Calculations on CeCdTl in P63/mmc, No. 194 with DFT-r2SCAN yield a maximum spin moment within an atomic sphere of 1.26 μB.
With r2SCAN+U, we obtain for Cu5Mn2(PO4)4(OH)2 in P-1, No. 2 a maximum spin moment within an atomic sphere of 4.21 μB.
Calculations on Sc3Mn8Al in P1, No. 1 with DFT-r2SCAN yield a maximum spin moment within an atomic sphere of 3.53 μB.
Calculations on YbMnGe in P-62m, No. 189 with DFT-r2SCAN yield a maximum spin moment within an atomic sphere of 4.00 μB.
Calculations on FeIn2O4 in I41/amd, No. 141 with r2SCAN+U yield a maximum spin moment within an atomic sphere of 3.41 μB.
Calculations on Ti3Fe4As4 in Pm, No. 6 with DFT-r2SCAN yield a maximum spin moment within an atomic sphere of 2.57 μB.
With r2SCAN+U, we obtain for NH4VBP2O8(OH) in P21/c, No. 14 a maximum spin moment within an atomic sphere of 1.54 μB, an average spin splitting within 1 eV below the valence band maximum of 0.001 eV, a mean spin-splitting energy over the first 1 eV of the unoccupied bands of 0.00 eV and a stabilization energy of the best altermagnetic state over the best competing magnetic state of 0.0 meV per magnetic atom.
Calculations on FeScO3 in P63/mmc, No. 194 with r2SCAN+U yield a maximum spin moment within an atomic sphere of 3.81 μB. In experiments on FeScO3 (R3c), the ordered moment is 3.71 μB (for Fe, roughly, at 5 K).
With r2SCAN+U, we obtain for FeInIrO6 in P-31c, No. 163 a maximum spin moment within an atomic sphere of 4.02 μB and a stabilization energy of the best altermagnetic state over the best competing magnetic state of -41 meV per magnetic atom.
Calculations on SrMnSnBr6 in P-31c, No. 163 with r2SCAN+U+rVV10 yield a maximum spin moment within an atomic sphere of 4.56 μB.
Calculations on NbNi2Pt6 in C2/m, No. 12 with DFT-r2SCAN yield a maximum spin moment within an atomic sphere of 0.62 μB.
With DFT-r2SCAN, we obtain for Cr9CoB6 in I4/m, No. 87 a maximum spin moment within an atomic sphere of 1.56 μB.
Calculations on Cs2KCrH6 in Fm-3m with DFT-r2SCAN yield a maximum spin moment within an atomic sphere of 2.21 μB.
With DFT-r2SCAN, we obtain for CrPd12Te3 in P4/mmm, No. 123 a maximum spin moment within an atomic sphere of 3.54 μB.
With DFT-r2SCAN, we obtain for Ca5AgO6 in C2/m, No. 12 a maximum spin moment within an atomic sphere of 0.37 μB.
With DFT-r2SCAN, we obtain for Y5Mn2C7 in Cmmm, No. 65 a maximum spin moment within an atomic sphere of 2.60 μB.
With r2SCAN+rVV10, we obtain for KMnSbSe3 in P21/m, No. 11 a maximum spin moment within an atomic sphere of 4.13 μB.
Calculations on Rb3Mg2MnCl9 in P-3m1, No. 164 with r2SCAN+U+rVV10 yield a maximum spin moment within an atomic sphere of 4.48 μB.
With r2SCAN+U, we obtain for Sr2MnSn2O8 in C2/m, No. 12 a maximum spin moment within an atomic sphere of 2.68 μB.
With DFT-r2SCAN, we obtain for GdMoO4F in P21/c, No. 14 a maximum spin moment within an atomic sphere of 6.85 μB and a stabilization energy of the best altermagnetic state over the best competing magnetic state of -0.2 meV per magnetic atom.
Calculations on ScCrIr4Ga2 in P4/mmm, No. 123 with DFT-r2SCAN yield a maximum spin moment within an atomic sphere of 2.43 μB.
With DFT-r2SCAN, we obtain for Nb2VS4 in C2/m, No. 12 a maximum spin moment within an atomic sphere of 1.94 μB.
With DFT-r2SCAN, we obtain for NiPdPtGa in F-43m, No. 216 a maximum spin moment within an atomic sphere of 0.54 μB.
With r2SCAN+U, we obtain for AgCu3F6 in C2/m a maximum spin moment within an atomic sphere of 0.74 μB, an average spin splitting within 1 eV below the valence band maximum of 0.046 eV, a mean spin-splitting energy over the first 1 eV of the unoccupied bands of 0.020 eV and a stabilization energy of the best altermagnetic state over the best competing magnetic state of -0.3 meV per magnetic atom.
Calculations on RbOsH2Cl8 in P-1, No. 2 with r2SCAN+rVV10 yield a maximum spin moment within an atomic sphere of 1.60 μB.
With DFT-r2SCAN, we obtain for CaCrGe3 in P63/mmc, No. 194 a maximum spin moment within an atomic sphere of 2.57 μB, an average spin splitting within 1 eV below the valence band maximum of 0.064 eV, a mean spin-splitting energy over the first 1 eV of the unoccupied bands of 0.083 eV, a maximal spin polarization P of the charge current of 0.0 % and a stabilization energy of the best altermagnetic state over the best competing magnetic state of 53 meV per magnetic atom.
With DFT-r2SCAN, we obtain for AgRhF7 in Pnma, No. 62 a maximum spin moment within an atomic sphere of 0.99 μB and a stabilization energy of the best altermagnetic state over the best competing magnetic state of -7.9 meV per magnetic atom.
Calculations on ZrMn3 in R-3m, No. 166 with DFT-r2SCAN yield a maximum spin moment within an atomic sphere of 3.40 μB.
With DFT-r2SCAN, we obtain for HfCoB4 in Cmmm a maximum spin moment within an atomic sphere of 0.43 μB.
Calculations on TiCuGa in P-6m2, No. 187 with DFT-r2SCAN yield a maximum spin moment within an atomic sphere of 0.40 μB.
Calculations on SrLa4Co2 in P-1, No. 2 with DFT-r2SCAN yield a maximum spin moment within an atomic sphere of 0.44 μB.
With r2SCAN+U, we obtain for Ti3NbO8 in C2/m a maximum spin moment within an atomic sphere of 0.59 μB.